First-principles data

When InAl3P3Bi in P3m1 is calculated with DFT (PBEsol), the elastic constant C33 is 131.3 GPa, the elastic constant C44 is 24.90 GPa, the Poisson's ratio (Hill average) is 0.313, the longitudinal speed of sound in a polycrystal is 4.912 km/s, the transverse speed of sound in a polycrystal is 2.564 km/s and the elastic Debye temperature is 295.6 K. We ran TPSSh on NaIn2GaI4 in P2/m (ε = +1.5% along [001], all other strain components zero) and found that its computed smallest direct gap is 1.989 eV. Measurements on unstrained V (Im-3m) find a band gap of 0 eV (a metal, no gap). We ran TASK on bcc V (ε = +1.5% along [111], all other strain components zero) and found that its computed band gap is 0.0 eV. We ran DFT (PBEsol) on KAlF2Cl2 in P4/mmm and found that its computed band gap is 5.1 eV. When MgZn2S3 in P-4m2 is calculated with DFT-LDA (remark: doubtful: it includes the strain energy of another functional's geometry), the formation energy is -1.1 eV per atom. When LaLu3S4TeSe in P1 is calculated with optB88-vdW (remark: doubtful: it includes the strain energy of another functional's geometry), the energy of mixing from Lu4S4TeSe and La4S4TeSe in the C2/m structure is 19.32 meV/atom. We ran DFT (PBEsol) on BiGaF6 in R-3 and found that its volume is 15 Å³ per atom. When β-TeO3 (-0.8% (10-10) biaxial strain) is calculated with HSE03, the computed smallest direct gap is 2.834 eV. We ran r²SCAN+rVV10 on CaCo2SiGa in I4mm and found that its density of states within about 0.2 eV of the Fermi level is 0.522 states/eV per atom. When NbRhPtCu in I-4m2 is calculated with rMS-RPBEl, the density of states within about 0.2 eV of the Fermi level is 0.410 states/eV per atom and the mean Fermi velocity is 5.763 10⁵ m/s. We ran PET-OMat-S (machine-learned potential) on Pd3RhCo6 in Amm2 and found that its shear modulus (Hill average) is 82.37 GPa, its Young's modulus (Hill average) is 213.6 GPa, its highest zone-centre vibration of the computed cell is 236.4 cm⁻¹, its energy of mixing from Rh2Co3 and Pd2Co3 in the I4/mmm structure is 15.88 meV/atom, its Poisson's ratio (Hill average) is 0.296 and its longitudinal speed of sound in a polycrystal is 5.284 km/s. We ran DFT (PBEsol) on HgZn3STe3 in R3m and found that its formation energy is -0.4 eV per atom. When ScTiO in P4/nmm is calculated with MACE-MPA-0 (machine-learned potential), the formation energy is -2.0 eV per atom. When InGa3P2Bi2 in Pm is calculated with r2SCAN meta-GGA, the computed band gap is 0.0 eV. We ran r²SCAN+rVV10 on NiCu4 in I4/m and found that its density of states within about 0.2 eV of the Fermi level is 0.404 states/eV per atom. When Ba2CaS3 in Immm is calculated with DFT (PBEsol), the transverse speed of sound in a polycrystal is 2.683 km/s and the elastic Debye temperature is 289.8 K.